Within PET-OMAD-S (machine-learned potential), ordered Hg0.5Zn0.5SnAs2 (I-4, no. 82) (at the lattice parameters of HgZnSn2Sb4) is found to have a lowest optical phonon at the zone centre (negative if imaginary) of 38.24 cm⁻¹.

Within r2SCAN meta-GGA, Mg3Ba3AsP2H3 (R3, no. 146) (remark: without LO-TO splitting) is found to have a highest zone-center phonon of 994 cm-1.

Within rVV10, WSTe (Cm) is found to have a volume of 22.4 Å³/atom.

Within DFT (PBEsol), Co3Ni (Pm-3m, no. 221) (at the lattice parameters of MoCo3) is found to have a density of states within about 0.2 eV of the Fermi level of 1.151 states/eV per atom, a mean Fermi velocity of 3.031 10⁵ m/s, a spin polarisation near the Fermi level of -73.63 % and a largest spin moment on one atom of 1.699 μB.

Within HSE06+D3(BJ), ordered SnS1.75Te0.25 (Pm, no. 6) is found to have a calculated band gap of 0.39 eV.

Zn3HgCd2S6 (P3m1, no. 156) (-2% (10-10) biaxial strain) was studied in r2SCAN meta-GGA (remark: doubtful), where its mean electronic relative permittivity equals 5.932 and its long-wavelength refractive index (mean over directions) equals 2.436.

Within rVV10, lead oxalate (C2/c, no. 15) is found to have a volume of 13.5 Å³/atom.

Within rVV10, ordered In0.25Ga0.75Se0.875S0.125 (P3m1, no. 156) (-0.5% (0001) biaxial strain) is found to have an energy relative to the unstrained cell of 0.388 meV/atom and a mean in-plane stress, positive in tension of -0.473 GPa.

Within DFT (PBEsol), HgMn3Se3Te (P3m1) (remark: not the ground state) is found to have a magnetic moment of 1.86 μB/atom.

NbBSe (R-3m, no. 166) (+1.5% [1-100] uniaxial strain, lateral dimensions fixed) was studied in rVV10 (remark: without LO-TO splitting), where its highest zone-center phonon equals 623 cm-1.

B2 iron monosilicide was studied in HSE06 hybrid DFT, where its calculated band gap equals 0.00 eV. When FeSi (cubic B20, P213) is measured, the band gap is 0.07 eV (single crystal, infrared reflectivity).

AlB7N8 (P3m1, no. 156) (+0.5% (0001) biaxial strain) was studied in PET-OMat-S (machine-learned potential), where its energy relative to the unstrained cell equals 0.893 meV/atom and its mean in-plane stress, positive in tension equals 4.307 GPa.